Computed values

compound & space group & system & theory & remark & calculated E$_{gap}$ [eV] & expt. \\
\hline
wurtzite-stannite Cu$_2$ZnSiS$_4$ & - & geometry optimized with r2SCAN & DD-r2SCANH with spin-orbit coupling & - & 2.87 & band gap = 3.04 eV (orthorhombic, wurtzite-derived) \\
Zn$_2$In$_2$S$_5$ & No. 160 & geometry: r2SCAN-rVV10 & DD-r2SCANH with spin-orbit coupling & - & 1.06 & band gap = 2.5 eV (IIIa, 300 K, direct, E perpendicular to c, reflection) \\
BaTe4O9 & C2/c & - & r2SCAN meta-GGA & - & 3.54 & - \\
arcanite (K$_2$SO$_4$) & - & - & r2SCANh & - & 7.22 & - \\
Ba$_3$Tb$_2$P$_4$S$_{16}$ & No. 60 & - & HSE06+D3 & 4f levels left out & 3.35 & - \\
double perovskite Ba$_2$MgWO$_6$ & No. 225 & geometry optimized with r2SCAN & DD-RSH-CAM with spin-orbit coupling & - & 5.51 & - \\
stibnite Sb$_2$S$_3$ & No. 62 & - & BEEF-vdW & - & 1.44 & band gap = 1.78 eV (direct) \\
Na$_2$In$_2$GeSe$_6$ & No. 9 & - & HSE06 hybrid DFT & - & 2.49 & band gap = 2.47 eV (powder, UV-vis-NIR diffuse reflectance) \\